| crystal | space group | system | functional | remark | result | expt. |
|---|---|---|---|---|---|---|
| MgZn2Te3 | #36 | neutral vacancy on the tellurium sublattice (site 3 of 3), cell size N_atoms = 24 | DFT-PBEsol | - | calculated maximum gap around the Fermi energy 0.939 eV; calculated HOMO-LUMO energy gap ΔE_HL 0.939 eV | - |
| InGa2Al3Sb6 | #6 | gallium-site thallium (site 1 of 2), 1 in every 8 substituted | r2SCANh | - | calculated maximum gap around the Fermi energy 1.395 eV; calculated HOMO-LUMO energy gap ΔE_HL 1.395 eV | - |
| NiSnO3 | R3c | Fe substituting for Ni, 1 in 8 | PBEsol+U | doubtful: the moment doesn't fit the electron count, so bands are partly filled on this k-mesh | calculated maximum gap around the Fermi energy 1.240 eV; calculated HOMO-LUMO energy gap ΔE_HL 0.000 eV | - |
| InGa3Al3As7 | Cm | neutral Al-on-Ga antisite (site 3 of 3), 42-atom cell | DFT-HSE06 | - | calculated maximum gap around the Fermi energy 1.185 eV; calculated HOMO-LUMO energy gap ΔE_HL 1.185 eV | - |
| InTeI | C2/m | - | HSE06+D3(BJ) | - | calculated maximum gap around the Fermi energy 1.854 eV; calculated HOMO-LUMO energy gap ΔE_HL 1.854 eV | - |
| NaMgSb | #129 | - | DFT-r2SCAN | - | calculated maximum gap around the Fermi energy 1.496 eV; calculated HOMO-LUMO energy gap ΔE_HL 1.496 eV | - |
| chalcopyrite AgAlS2 | I-42d | Hf substituting for Ag, 1 in 8 | DFT-HSE06 | doubtful: the moment doesn't fit the electron count, so bands are partly filled on this k-mesh | calculated maximum gap around the Fermi energy 2.294 eV; calculated HOMO-LUMO energy gap ΔE_HL 0.000 eV; total spin moment m_s of the cell 2.75 μ_B; highest spin moment of any atom 0.991 μ_B | undoped AgAlS2 (I-42d): band gap 3.13 eV (single crystal, room-temperature gap) |
| TiSiO4 | #216 | titanium-site aluminum, 1 in every 4 substituted | DFT-HSE06 | - | calculated maximum gap around the Fermi energy 5.339 eV; calculated HOMO-LUMO energy gap ΔE_HL 0.000 eV; total spin moment m_s of the cell 0.985 μ_B; highest spin moment of any atom 0.130 μ_B | - |
| orthorhombic BeSiN2 | Pna21 | - | DD-r2SCANH | - | calculated maximum gap around the Fermi energy 7.547 eV; calculated HOMO-LUMO energy gap ΔE_HL 7.547 eV | - |
| Sn3Ge3Si4 | Cm | P substituting for Ge (next to 1 Ge, 1 Si and 2 Sn), 1 in 9 | DFT (LDA) | - | calculated maximum gap around the Fermi energy 0.203 eV; calculated HOMO-LUMO energy gap ΔE_HL 0.000 eV | - |
| TiSi2-type RuAl2 | - | - | MN12-SX | - | calculated maximum gap around the Fermi energy 0.709 eV; calculated HOMO-LUMO energy gap ΔE_HL 0.709 eV | band gap 0.3 eV (polycrystal, 95% dense, Arrhenius fit of resistivity above 500 K) |
| InGa3Al4As8 | C2 | neutral Ga-on-Al antisite (site 3 of 3), 32-atom cell | DFT-r2SCAN | - | calculated maximum gap around the Fermi energy 1.212 eV; calculated HOMO-LUMO energy gap ΔE_HL 1.212 eV | - |